Q: What does r²SCAN give for Y2Zr5O13 in P1, #1?
A: The shear elastic modulus is 96 GPa and the Young modulus is 250 GPa.

Q: What does r²SCAN+rVV10 give for the (02-21) facet of Ac3BiS3 in R3c, #161 (remark: may be polar)?
A: The surface energy γ is 0.96 J/m2.

Task: estimate the HSE06 result for NaVWI6 in P42/m, #84.
Answer: formation energy -0.67 eV per atom

Task: estimate the r²SCAN+D4 result for MoS2 in P-6m2.
Answer: computed minimum vertical gap between the valence and conduction bands 1.78 eV

Task: estimate the r²SCAN result for CaCo3O6 in Cmcm, #63 (remark: the magnetic order is undecided).
Answer: largest local moment 0.25 μB, net magnetization 0.00 T, modulus of the electron spin polarization P(EF) 0.00 % and energy change from FM to the most stable non-FM ordering -1 meV per magnetic atom

Q: What does r²SCAN give for Li2RuNbO6 in R3?
A: The cell volume per atom is 10.2 Å^3/atom.

Q: What does r²SCAN give for Ni2In-type barium hydride?
A: The cell volume per atom is 17.1 Å^3/atom.
In experiments on BaH2 (Pnma), the volume is 18.54 Å³/atom (diffraction).

Task: estimate the GGA-PBEsol result for Nb4V3Mn11 in P-3m1.
Answer: cell volume per atom 12.5 Å^3/atom

Task: estimate the r²SCAN result for BeMoN2 in R3m.
Answer: formation energy -0.91 eV per atom

Q: What does a search for hops corrected in HSE06 (with a learned potential, which alone relaxed some or all structures) give for Be4SiN4 in Pmma (ion: Be, by: vacancy, directions: 1)?
A: The HSE06 migration energy for vacancy-mediated Be diffusion along the most favorable pathway is 0.57 eV.

Task: estimate the r²SCAN result for MnZr3N5 in P4/m, #83.
Answer: cell volume per atom 13.2 Å^3/atom

Q: What does r²SCAN+U give for the (210) facet of β-manganese dioxide (remark: may be polar)?
A: The surface energy γ is 1.52 J/m2.

Q: What does r²SCAN give for Zn3Ge3N4 in P1, #1?
A: The cell volume per atom is 12.8 Å^3/atom.

Q: What does r²SCAN give for Y4InN5 in C2/m, #12?
A: The shear elastic modulus is 109 GPa and the Young modulus is 268 GPa.

Task: estimate the r²SCAN result for Mn4FeSiB2 in I4/mcm, #140.
Answer: formation energy -0.37 eV per atom

Task: estimate the spin-polarised G0W0@r²SCAN result for double perovskite Ca2FeOsO6 (start: r²SCAN).
Answer: energy of the lowest unoccupied d state above the CBM (G0W0 from r2SCAN) 0.00 eV